Calculated properties

K3Ag3Bi2 (R-3m, No. 166)
functional: DFT-LDA
wavenumber of the lowest-lying optical phonon at the Brillouin zone centre (negative if imaginary): 51.40 cm^-1

CaLiPb (I4/mmm, No. 139)
functional: PET-OMAD-S (machine-learned potential)
remark: without LO-TO splitting
maximum zone-center phonon frequency (no LO-TO splitting): 365 cm^-1

Cu3AuZn4 (P4/mmm)
functional: r2SCAN meta-GGA
formation energy: -0.13 eV/atom

ordered Ta4CoSi0.5Ge0.5 (P422, No. 89)
functional: PET-OMat-S (machine-learned potential)
polycrystalline shear wave velocity: 2.432 km s⁻¹
Debye temperature derived from elastic moduli: 321.1 K

zinc-blende aluminium phosphide (F-43m, No. 216)
functional: AFQMC
cohesive energy (E_coh): 4.306 eV/atom
lab value: cohesive energy 198 kcal/mol (zincblende)

ordered In0.4Ga0.6As0.8Sb0.2 (Cm, No. 8)
functional: DFT (PBEsol)
remark: without LO-TO splitting
maximum zone-center phonon frequency (no LO-TO splitting): 251 cm^-1

Al3NAs2 (I-4m2, No. 119), +0.75% strain applied along the [110] axis
functional: mBEEF
mean atomic volume: 17.7 A^3/atom

pyrite-type GeN2
functional: r2SCAN meta-GGA
unit-cell parameter a: 4.678 angstrom
mass per unit volume: 6.529 g/cm3
mean nearest-neighbor separation: 1.639 angstrom
lab value: a = 4.67 Å

LiLuSTe (P3m1)
functional: HSE06 hybrid DFT
unit-cell parameter a: 4.139 angstrom
lattice parameter c: 6.910 angstrom
mass per unit volume: 5.533 g/cm3
mean nearest-neighbor separation: 2.554 angstrom

CdAt3 (C2, No. 5)
functional: DFT (PBEsol)
computed lowest direct bandgap: 1.477 eV

YBiO2I2 (P4mm, No. 99)
functional: MS2
remark: doubtful: it includes the strain energy of another functional's geometry
formation energy: -1.98 eV/atom

AlGa3TiO8 (Cm, No. 8), at 5 GPa
functional: r2SCAN meta-GGA
distance from Ti to its farthest first-shell neighbor: 1.976 angstrom
relative change in volume ΔV/V_0: -2.950 %

CsRb3I8 (Cm)
functional: PBEsol+D3(BJ)
remark: doubtful: it includes the strain energy of another functional's geometry
formation energy: -1.41 eV/atom

MgBiAsO4 (Cm, No. 8)
functional: r²SCAN+D3(BJ)-ATM
highest Gamma-point phonon wavenumber of the calculated cell: 687.2 cm^-1

Hf3In2Al (P4/mmm, No. 123)
functional: MACE-MPA-0 (machine-learned potential)
wavenumber of the lowest-lying optical phonon at the Brillouin zone centre (negative if imaginary): 62.70 cm^-1

NaAlTe2 (P-3m1, No. 164)
functional: DFT (PBEsol)
stiffness matrix element C13: 17.21 GPa
stiffness matrix element C33: 58.76 GPa
stiffness matrix element C44: 17.01 GPa
Voigt-Reuss-Hill Poisson ratio ν_VRH: 0.263
longitudinal sound velocity v_l (polycrystalline): 3.721 km s⁻¹
polycrystalline shear wave velocity: 2.112 km s⁻¹

LuAl3O6 (R3)
functional: r2SCAN meta-GGA
orientationally averaged electronic relative permittivity ε_r,∞: 3.447
polarization-averaged long-wavelength refractive index: 1.857
n_e − n_o: -0.033

Pb5SSe3Te (R3m)
functional: r2SCAN meta-GGA
unit-cell parameter a: 4.390 angstrom
lattice parameter c: 53.72 angstrom
mass per unit volume: 7.960 g/cm3
mean nearest-neighbor separation: 3.080 angstrom

LiCa2AlO4 (I-42m, No. 121)
functional: r²SCAN+D3(BJ)-ATM
orientationally averaged electronic relative permittivity ε_r,∞: 2.936
polarization-averaged long-wavelength refractive index: 1.713
n_e − n_o: 0.029

YAlF6 (Fm-3m, No. 225)
functional: DFT (PBEsol)
bulk modulus K: 98 GPa

hexagonal iron monogermanide (P6/mmm, No. 191), -3.6% strain applied along the [1-100] axis
functional: PET-OMat-S (machine-learned potential)
remark: without LO-TO splitting
maximum zone-center phonon frequency (no LO-TO splitting): 332 cm^-1
lab value: unstrained FeGe (cubic B20, P213): highest zone-centre phonon 290 cm⁻¹ (single crystal, far-infrared reflectivity)

CsCl-type calcia
functional: AFQMC
cohesive energy (E_coh): 5.000 eV/atom
lab value: CaO (Fm-3m): cohesive energy 254.7 kcal/mol (experimental atomization energy per formula unit)

Fr2MoCuI6 (Fm-3m, No. 225), at 1 GPa
functional: r²SCAN+rVV10
remark: not the ground state
magnetic moment per atom: 0.30 μB per atom

PbGe2Si5 (Cm, No. 8)
functional: DFT-LDA
remark: doubtful: it includes the strain energy of another functional's geometry
formation energy: 0.15 eV/atom

Mg4Te5O3 (R3)
functional: DFT-LDA
formation energy: -1.09 eV/atom

CaSn2O5 (C2/c, No. 15)
functional: r²SCAN+D3(BJ)-ATM
ε(0): 16.2

CsH2N (Cm, No. 8), ε_biax = +2% in the (100) plane, all other strains zero
functional: vdW-DF2
computed E_gap: 1.54 eV

Al2GaPO7 (Cm, No. 8)
functional: BEEF-vdW
polycrystalline shear wave velocity: 4.443 km s⁻¹
Debye temperature derived from elastic moduli: 668.4 K

Sn3Si6C (Imm2, No. 44), +3% isotropic strain within the (001) plane
functional: AM05
near-Fermi-level density of states (DOS, window half-width ≈ 0.2 eV): 0.163 states/eV per atom

ordered Hf0.5Ti0.5WO4 (Imm2, No. 44)
functional: r2SCAN meta-GGA
near-Fermi-level density of states (DOS, window half-width ≈ 0.4 eV): 0.379 states/eV per atom

ordered Mg0.25Hg0.75S0.5Te0.5 (R3m, No. 160), ε_biax = +2% in the (0001) plane, all other strains zero
functional: HSE06 hybrid DFT
computed E_gap: 0.00 eV

ordered Y2Se1.5S0.5Te (C2, No. 5)
functional: DFT (PBEsol)
hole eff. mass (directional harmonic avg.): 0.326 m_0
arithmetic mean of the Voigt and Reuss shear moduli: 22.76 GPa
VRH Young's modulus: 58.06 GPa
highest Gamma-point phonon wavenumber of the calculated cell: 265.0 cm^-1
energy of mixing ΔE_mix (reference states: Y2Se2Te and Y2S2Te, both in space group Immm): 3.746 meV per atom
Voigt-Reuss-Hill Poisson ratio ν_VRH: 0.275